Calculated properties

| Formula | Space group | System | experiment | Theory | Remark | Result |
|---|---|---|---|---|---|---|
| NaCl-type gallium nitride | - | - | GaN (2H, P63mc): static permittivity = 8.9 | PBE | - | static dielectric constant 78.1 |
| Ba2PdO3 | #71 | -1.5% biaxial strain in the (001) plane | - | LDA | - | density of states within about 0.2 eV of the Fermi energy 0.154 states/eV per atom; E_strain 5.989 meV/atom; ⟨σ_∥⟩ (tension positive) -3.994 GPa |
| SnSiGe2 | P-4m2 | -3% uniaxial strain along [100], other dimensions held | - | LDA | without LO-TO splitting | highest optical phonon frequency at Γ 380 cm^-1 |
| Mn4FeNi5 | P4/mmm | - | - | PBE | - | computed band gap E_g 0.00 eV |
| FePtNi2 | #47 | +1.6% biaxial strain in the (001) plane | - | EAM (force field) | - | atomic volume 11.7 Å^3/atom |
| TiWGe2Si2 | C2 | - | - | r²SCAN | - | density of states within about 0.2 eV of the Fermi energy 0.363 states/eV per atom |
| AlGa3N3As | #8 | - | - | r²SCAN | - | D_calc 5.412 g/cm^3; ⟨d_NN⟩ 2.008 Å; lattice constant a 11.25 Å; b-axis lattice constant 3.361 Å; lattice constant c 5.823 Å; conventional-cell β 100.3 deg |
| BaFCl | #129 | on the lattice of PbFCl | - | vdW-DF2 | - | computed band gap E_g 5.68 eV |
| Sr3Zr2O7 | I4/mmm | - | - | PBE | - | formation energy per atom -3.19 eV atom⁻¹ |
| RhAl3 | #221 | +2% uniaxial strain along [111] | - | rev-vdW-DF2 | - | density of states within about 0.2 eV of the Fermi energy 0.315 states/eV per atom; mean magnitude of the group velocity on the Fermi surface 6.369 10⁵ m/s; E_strain 1.827 meV/atom; σ (uniaxial, tension positive) 1.905 GPa |
| cerium monoxide | #225 | - | - | PBE | doubtful | density of states within about 0.2 eV of the Fermi energy 1.537 states/eV per atom |
| In3AlP2As2 | #25 | +3% biaxial strain in the (001) plane | - | PET-OMat-S (machine-learned potential) | - | E_strain 11.67 meV/atom; ⟨σ_∥⟩ (tension positive) 2.300 GPa |
| YTiO3 | R3c | - | - | SevenNet-l3i5 (machine-learned potential) | - | G_H 49.25 GPa; E_VRH 132.3 GPa; stiffness matrix element C11 250.8 GPa; stiffness matrix element C12 144.3 GPa; stiffness matrix element C13 104.2 GPa; stiffness matrix element C33 144.3 GPa |
| PbSrHf2O6 | #25 | - | - | PBE | doubtful | CBM effective mass 1.06 mₑ |
| rutile nickel fluoride | - | - | ordered moment = 1.99 μB (rutile, powder, for Ni, neutron diffraction) | WC | - | maximum spin magnetic moment on a single atom 1.622 μ_B |
| corundum-type titanium(III) oxide | - | - | - | PBEsol | - | density of states within about 0.2 eV of the Fermi energy 0.556 states/eV per atom |
| WSbCl | #187 | - | - | r²SCAN | - | density of states within about 0.2 eV of the Fermi energy 0.608 states/eV per atom |
| wurtzite SiGe | - | - | - | PBEsol | - | bulk modulus K 82 GPa |
| Cs3YBr6 | #225 | - | - | PET-OMAD-S+D3(BJ) (machine-learned potential) | - | atomic volume 42.8 Å^3/atom |
| HfWO4 | #4 | - | - | r²SCAN | - | formation energy per atom -2.79 eV atom⁻¹ |
| MoReSe4 | #187 | - | - | LDA | - | density of states within about 0.2 eV of the Fermi energy 0.612 states/eV per atom |
| LiPdGaF6 | #163 | - | - | WC | - | density of states within about 0.4 eV of the Fermi energy 0.557 states/eV per atom |
| Pb3ZrTi2O9 | Pmm2 | +3% biaxial strain in the (010) plane, other dimensions held | - | GLLB-SC | - | hole conductivity effective mass (directional harmonic mean) 0.689 mₑ |
| NdRh3C | #221 | - | - | PET-OMat-S (machine-learned potential) | - | atomic volume 15.1 Å^3/atom |
| GeSi2O6 | C222 | -1% biaxial strain in the (001) plane | - | PBE | - | atomic volume 14.8 Å^3/atom |
| MnFeCo2 | #44 | -2.4% biaxial strain in the (001) plane | - | MEAM (force field) | - | atomic volume 11.1 Å^3/atom |
| TaMoN2 | #174 | - | - | r²SCAN | doubtful: it includes the strain energy of another functional's geometry | formation energy per atom -0.89 eV atom⁻¹ |
| zinc metasilicate | #72 | +1.5% uniaxial strain along [100] | - | HSE06@PBE | - | computed band gap E_g 5.44 eV |
| Li5BiO | F-43m | at 8 GPa | - | PBE+D3(BJ) | - | hole conductivity effective mass (directional harmonic mean) 0.207 mₑ |
| TbTe2 | #129 | +2.25% biaxial strain in the (001) plane, other dimensions held | - | PBEsol | doubtful | E_strain 12.99 meV/atom |
| NbAs | I41md | +1.2% uniaxial strain along [001] | unstrained NbAs (I41md): a = 3.452, c = 11.68 Å (diffraction); unstrained NbAs (tetragonal, I41md): density = 7.93 g/cm³ | PBEsol | - | lattice constant a 3.427 Å; lattice constant c 11.73 Å; D_calc 8.091 g/cm^3; ⟨d_NN⟩ 2.608 Å; minimum first-shell distance around As 2.608 Å; longest As–X distance (X = first-shell neighbor) 2.609 Å |
| InGaSeTe | #8 | - | - | LDA | - | formation energy per atom -0.36 eV atom⁻¹ |